First-principles data

r2SCAN+U run on CoNbO4 in I41md finished: volume = 10.3 Å³ per atom; vs experiment: CoNbO4 (C2/m): volume 11.76 Å³/atom (diffraction)
r2SCAN+rVV10 run on NiSe4 in C2/m finished: density = 4.76 g/cm³, energy above competing phases = 252 meV/atom, cohesive energy = 3.10 eV/atom, states at Fermi level = 0.31 per eV per atom